DFT results

At the r2SCAN meta-GGA level, GaNaSe$_2$S [Cm] shows a Ga-site bond length averaged over the 8 nearest neighbours of 3.022 Å.
According to HSE06 hybrid DFT, Sr$_3$BaRa$_2$Se$_6$ [Cm] has an E$_{form}$ of -2.20 eV/atom.
According to SevenNet-0 (machine-learned potential), LaN [I-43m] has a mean atomic volume of 28.0 Å³/atom. In the lab, LaN (Fm-3m) shows a volume of 18.30 Å³/atom (diffraction).
According to DFT (PBEsol), Al5BN6 [P31m] (+2% uniaxial strain along [0001]) has a strain-induced change in total energy of 4.133 meV/atom and a uniaxial stress (tension positive) of 7.127 GPa.
According to HSE06 hybrid DFT, HgNa$_2$K$_2$As$_2$ [R-3m] has a theoretical minimum direct band gap of 1.280 eV.
At the r2SCAN+D3(BJ)-ATM level, Cs2Li2OIBr [I4mm] shows an electron band mass of 0.62 m₀.
At the r2SCAN meta-GGA level, Zr6PdSb [Pm-3] shows a mean atomic volume of 21.3 Å³/atom.
At the rMS-RPBEl level, Ta$_2$Ge [I4/mcm] shows a mean atomic volume of 16.6 Å³/atom.
At the DFT (PBEsol) level, Ni$_4$CaS$_8$ [R-3m] shows an E$_{form}$ of -0.55 eV/atom.
At the WC level, AgYTeSe [Cmm2] (remark: doubtful: it includes the strain energy of another functional's geometry) shows a ΔE$_{mix}$ vs. P-421m YAgSe$_2$ and P-421m YAgTe$_2$ of 10.21 meV/atom.
At the HSE06 hybrid DFT level, Mo$_8$W [I4/mmm] shows a mean atomic volume of 15.5 Å³/atom.
According to r2SCAN+D3(BJ)-ATM, GaLaOSe$_2$ [Pbcm] has a mean atomic volume of 20.2 Å³/atom.
According to AM05, Ga$_3$InAs$_2$P$_2$ [Amm2] has a theoretical minimum direct band gap of 0.426 eV.
At the r2SCAN meta-GGA level, Cu$_2$Y$_2$Te$_3$S [Cm] shows a polycrystalline longitudinal elastic wave velocity v$_l$ of 4.125 km/s, a transverse sound velocity v$_t$ of the polycrystalline aggregate of 2.294 km/s and an elastic-constant Debye temperature T$_D$ of 257.5 K.
According to rigid-ion Morse (force field), Zn$_2$MgO$_3$ [P3m1] (biaxially strained by +3% in the (0001) plane) has a strain-induced change in total energy of 15.37 meV/atom and a direction-averaged in-plane stress σ$_{ip}$ (positive for tension) of 6.760 GPa.
According to WC, iron monoboride [Cmcm] (biaxially strained by -1.2% in the (001) plane) has a theoretical band gap of 0.00 eV. Measurements on unstrained FeB (Pnma) find a band gap of 0 eV (a metal, no gap).
At the DFT (PBEsol) level, HfTaPt10 [C2/m] (-3% biaxial strain in the (001) plane) shows a density of states within about 0.4 eV of the Fermi energy of 0.715 states/eV per atom and a direction-averaged in-plane stress σ$_{ip}$ (positive for tension) of -11.26 GPa.
At the SevenNet-l3i5 (machine-learned potential) level, K$_2$RbCsOI$_2$ [I4mm] shows a mean atomic volume of 40.4 Å³/atom.
At the r2SCAN meta-GGA level, ScLiGaAl [Pmmm] shows a lowest optical phonon frequency at Γ (imaginary shown as negative) of 134.6 cm⁻¹.
According to r2SCAN meta-GGA, Cu4Sn [I4/m] (-1.6% biaxial strain in the (001) plane) has a strain perpendicular to the (001) plane of 1.960 %.
At the HSE06+D3 level, bcc selenium hexafluoride [Im-3m] shows a theoretical band gap of 7.03 eV.
According to PBEsol+DMFT, MoV$_5$ [P2/m] has a largest persistent d-electron local moment in the paramagnet of 0.341 μB, a maximum short-time (τ = 0) d-shell moment of 1.927 μB and a quasiparticle mass enhancement factor m*/m$_b$ of 1.315.
According to DFT-LDA, Ir$_3$Ru$_3$W$_2$ [Amm2] has a theoretical band gap of 0.00 eV.
At the GW (G0W0 from HSE06) level, chalcopyrite magnesium silicon arsenide shows a theoretical band gap of 1.96 eV. As measured, it has a band gap of 1.83 eV.